Computed values

AlIn2P3 [P3m1] (at the lattice parameters of In2AlAs3) was studied in PBE0, where its calculated band gap Eg equals 1.8 eV.

Within r2SCAN+D4, GaIn3SSe3 [P3m1] is found to have a calculated band gap Eg of 0.9 eV.

Within GW (G₀W₀@PBE), GeO8SiSn2 [Pm] (+1.5% equibiaxial strain in (001), other strain components zero) is found to have a calculated band gap Eg of 2.3 eV.

Within PBE+D3(BJ), AuBr4In [R-3m] is found to have a calculated band gap Eg of 0.0 eV.

AlAs4In3 [R3m] was studied in r2SCAN+D4, where its calculated band gap Eg equals 0.3 eV.

GeO8Si3 [C2/m] was studied in r2SCAN meta-GGA, where its calculated band gap Eg equals 4.3 eV.

Within HSE06@PBE, AsNa6O8P [P23] (under 2.5 GPa) is found to have a calculated band gap Eg of 5.5 eV.

Within DFT (PBE), YCo5 [P6/mmm] (+2.25% biaxial strain in the (0001) plane) is found to have a calculated band gap Eg of 0.0 eV.

Within DFT (PBEsol), HfNbO6Pb2 [P4/mmm] (+1% [001] uniaxial strain) is found to have a calculated band gap Eg of 0.0 eV.

Within DFT (PBEsol), a 2D sheet of MoS4W (in-plane εxx = εyy = +1.5%) is found to have a calculated band gap Eg of 1.6 eV.

Experiment gives Au (phase not stated) a band gap of 0 eV (a metal, no gap). Within rSCAN, Au [Im-3m] is found to have a calculated band gap Eg of 0.0 eV.

As measured, Se (P3121) has a band gap of 1.8 eV (grey (trigonal)). trigonal Se [P3121] was studied in optB88-vdW (remark: doubtful: it relaxed to a cell whose proportions differ from the given one's by over 8%), where its calculated band gap Eg equals 0.6 eV.

Experiment gives MnP (Pnma) a band gap of 0 eV (a metal, no gap). MnP [Pnma] was studied in PW91, where its calculated band gap Eg equals 0.0 eV.

Within DFT (PBEsol), B4Co3LaO12 [R32] (+1% biaxial strain parallel to (0001)) is found to have a calculated band gap Eg of 0.6 eV.

Experiment gives Al0.5In0.5P (alloy, F-43m) a smallest direct gap of 2.61 eV (film, 6e+17 carriers per cm³, p-type cladding layer in laser structure, photoreflectance). AlInP2 [P-4m2] was studied in PBE+D3, where its calculated band gap Eg equals 1.6 eV.

When unstrained S2W (3R, R3m) is measured, the optical gap is 2.07 eV. 3R-S2W (+2% [0001] uniaxial strain) was studied in DFT-LDA, where its calculated band gap Eg equals 1.0 eV.

In experiments on GaS (P63/mmc), the band gap is 2.53 eV (beta polytype, hexagonal, 300 K, photomodulated reflectance). Within GW (G₀W₀@PBE), β-GaS [P6_3/mmc] is found to have a calculated band gap Eg of 2.3 eV.

Within PBE+D3(BJ), CaLiMg2 [P4/mmm] (+3.6% equibiaxial strain in (001), other strain components zero) is found to have a calculated band gap Eg of 0.0 eV.

In2LuO6Y [P3m1] (under 9 GPa) was studied in HSE06@PBE, where its calculated band gap Eg equals 3.5 eV.

CdMg3O6Zn2 [Cm] (+2.4% biaxial strain parallel to (001)) was studied in DFT (PBEsol), where its calculated band gap Eg equals 1.5 eV.

In the lab, Hg3AsSe4I (P63mc) at ambient pressure shows a band gap of 2.13 eV (optical absorption). Within HSE06@PBE, Hg3AsSe4I [P63mc] (at 1.5 GPa) is found to have a calculated band gap Eg of 1.9 eV.

Within DFT (PBEsol), OSTi2 [Imm2] (under uniaxial strain of +2% in the [100] direction, other dimensions fixed) is found to have a calculated band gap Eg of 0.0 eV.

Within HSE06@PBE, NaAgCl2 [R-3m] is found to have a calculated band gap Eg of 4.0 eV.

As measured, unstrained AgIO4 (I41/a) has a band gap of 1.69 eV (direct). AgIO4 [I-42m] (-1% biaxial strain parallel to (001)) was studied in HSE06 hybrid DFT, where its calculated band gap Eg equals 1.6 eV.